CaTlTeI [R3m, #160], sheet, 2-layer slab
functional: SCAN+rVV10
cleavage energy: 0.41 J/m²

ZrAu2Ga [Fm-3m], (110) surface, 4.6 Å film
functional: r2SCAN meta-GGA
work function φ: 4.30 eV

X2-Y2SiO5 [C2/c, #15]
functional: MS0
remark: doubtful: it includes the strain energy of another functional's geometry
ΔEf: -3.61 eV per atom
lab value: formation enthalpy = -2868 kJ/mol, or -3.716 eV/atom (high-temperature drop solution calorimetry)

BaSr3Pd [Pm-3m], Ag substituting for Pd, 12.5% Ag
functional: r2SCAN meta-GGA
lattice parameter along the a axis: 6.179 Å
doped-site bond distance d_avg, averaged over the 6 nearest neighbours: 3.180 Å
change in average atomic volume: 1.240 %

B2 PdCu [Pm-3m, #221], sodium atom occupying a palladium lattice site (Na_{Pd}), 1 in every 16 substituted
functional: r2SCAN meta-GGA
remark: doubtful: the average over energy may be far from the value at the Fermi level itself, and can even change the other way
density of states within about 0.4 eV of the Fermi energy: 0.651 states/eV per atom

K4Ag2SbBi [Amm2]
functional: r2SCAN meta-GGA
B0: 19 GPa

HfSn2S4Se2 [C2/m, #12], sheet, 2-layer slab
functional: HSE06+D3(BJ)
IP: 6.63 eV

BaSi2 [P6/mmm]
functional: HSE06 hybrid DFT
remark: doubtful: it includes the strain energy of another functional's geometry
ΔEf: -0.33 eV per atom
lab value: BaSi2 (Pnma): formation enthalpy = -36.6 kcal/mol (298 K)

La2H4BrCl [P2/m, #10]
functional: r2SCAN+D3(BJ)
hole effective mass (harmonic mean over directions): 0.533 mₑ
mixing energy relative to LaH2Br and LaH2Cl in the R-3m structure: 0.468 meV/atom

Mn6Rh5Pd [Cmmm, #65]
functional: r2SCAN meta-GGA
density of states within about 0.4 eV of the Fermi energy: 0.702 states/eV per atom
spin polarization near the Fermi level: 57.31 %
G_VRH: 83.26 GPa
Hill-averaged Young's modulus: 214.4 GPa
maximum site-projected spin moment: 3.905 μ_B
Poisson's ratio νH in the Hill approximation: 0.288

TiBr2, sheet
functional: r2SCAN meta-GGA
IP: 4.50 eV

FrRbMnF6 (110) surface [F-43m, #216], thickness t = 12.5 Å
functional: HSE06 hybrid DFT
maximum site-projected spin moment: 2.661 μ_B

ZrTiSn [P4/nmm], (001) surface, 7.7 Å film
functional: HSE06 hybrid DFT
density of states within about 0.2 eV of the Fermi energy: 0.486 states/eV per atom

EuMg2H6 [P4/mmm, #123], cadmium atom occupying a magnesium lattice site (Cd_{Mg}), 1 in every 8 substituted
functional: DFT (PBEsol)
lattice parameter along the a axis: 3.671 Å
unit-cell edge length c: 8.020 Å
doped-site bond distance d_avg, averaged over the 5 nearest neighbours: 1.929 Å
change in average atomic volume: 0.592 %

Ca2Au3Zn4Al [P-4m2, #115]
functional: r2SCAN meta-GGA
lattice parameter along the a axis: 4.137 Å
unit-cell edge length c: 11.41 Å

ZrNiCuAl [P-6m2, #187]
functional: r2SCAN meta-GGA
density of states within about 0.4 eV of the Fermi energy: 0.527 states/eV per atom

CaPtPdGa2 (100) surface [P4/nmm, #129], thickness t = 8.2 Å
functional: v2-sregTM
density of states within about 0.2 eV of the Fermi energy: 0.461 states/eV per atom

PdFeTe2 [P-3m1, #164]
functional: DFT-LDA
remark: doubtful
minimum optical phonon frequency ω_min at the Γ point (imaginary modes negative): 83.88 cm^-1

Ti2PdN [P6_3/mmc, #194], neutral interstitial palladium (Pd_{i}), pure-element reservoirs, 32-atom supercell
functional: r2SCAN+SOC
ΔEf: 4.47 eV

Sb2STe2 [P2/m, #10]
functional: SG4
remark: doubtful: it includes the strain energy of another functional's geometry
ΔEf: -0.12 eV per atom

MnC2O6 [R-3], sheet, 1 layer
functional: HISS
conduction band minimum below the vacuum level: 5.90 eV

Sr2ZnPBi [Cmc2_1, #36]
functional: vdW-DF3-opt1
ΔEf: -0.86 eV per atom

Li4ZnN2 (11-20) surface [R-3m, #166], thickness t = 7.2 Å
functional: r2SCAN meta-GGA
specific surface energy: 0.88 J/m²

Ca2LaCu [P4mm, #99]
functional: DFT-LDA
density of states within about 0.4 eV of the Fermi energy: 1.117 states/eV per atom

ScZr4Co5 (110) surface [P4/mmm, #123], thickness t = 8.9 Å
functional: HSE06 hybrid DFT
remark: doubtful
work function φ: 3.95 eV

TaRuRhGe (100) surface [I-4m2, #119], thickness t = 4.0 Å
functional: DFT (PBEsol)
work function φ: 4.46 eV

MgCd2SSe2 (11-20) surface [P3m1, #156], thickness t = 7.8 Å
functional: r2SCAN meta-GGA
remark: doubtful: it includes the strain energy of another functional's geometry
specific surface energy: 0.58 J/m²

Co3Zn [P4/mmm, #123], neutral cobalt-on-zinc antisite defect (Co_{Zn}), calculated in a cell of 32 atoms
functional: DFT (PBEsol)
average outward relaxation of the first-neighbor shell around the defect: -0.033 Å
maximum atomic displacement in the host lattice: 0.039 Å

orthorhombic BeSiN2 (010) surface [Pna2_1, #33], thickness t = 8.6 Å
functional: rSCAN
conduction band minimum below the vacuum level: 2.74 eV

ScTeI [Pmmn, #59], sheet, 2-layer slab
functional: HSE06+D3
IP: 5.64 eV

chalcopyrite ZnSnAs2 [I-42d], Mn substituting for Sn, 1 in 10
functional: OFR2
net spin magnetic moment per cell: 3 μ_B
maximum site-projected spin moment: 3.296 μ_B

TiMo2Al [F-43m, #216]
functional: EAM (force field)
mean atomic volume: 17.0 Å^3/atom